Calculated properties

| Formula | Symmetry | Case | Theory | Volume [A^3/atom] | expt. |
|---|---|---|---|---|---|
| ordered W0.5Mo0.5Se2 | P-6m2, No. 187 | - | GFN1-xTB (tight binding) | 19.3 | - |
| ordered Cd0.25Zn0.75Se | Pmm2, No. 25 | +3.6% biaxial strain parallel to (100) | PBE | 26.2 | - |
| ordered Mg0.5Hg0.25Zn0.25O | P4/mmm, No. 123 | +1% biaxial strain parallel to (100) | MACE-MPA-0 (machine-learned potential) | 11.6 | - |
| Co8Nb2MoTi | P3m1, No. 156 | - | PBEsol | 11.9 | - |
| NaZnHF2 | Pmmm | at 5 GPa | MACE-MPA-0 (machine-learned potential) | 10.8 | - |
| LiCl | P63mc, No. 186 | -1.6% biaxial strain parallel to (0001) | SCAN | 20.0 | unstrained LiCl (Fm-3m): volume = 17.00 Å³/atom (diffraction) |
| ordered K1.5Na0.5TeO3 | P-3, No. 147 | -3.6% biaxial strain parallel to (0001) | MACE-MPA-0 (machine-learned potential) | 18.1 | - |
| SiGe | R3 | - | r²SCAN | 19.4 | - |
| InSbOF5 | C2/m, No. 12 | - | SevenNet-0 (machine-learned potential) | 15.8 | - |
| Co3Ni2Cu | P-3m1 | - | SevenNet-l3i5 (machine-learned potential) | 11.0 | - |
| AlScGaInS6 | R3, No. 146 | - | SevenNet-0 (machine-learned potential) | 20.0 | - |
| AuHf2 | I4/mmm, No. 139 | - | optB88-vdW | 20.4 | volume = 20.19 Å³/atom (diffraction) |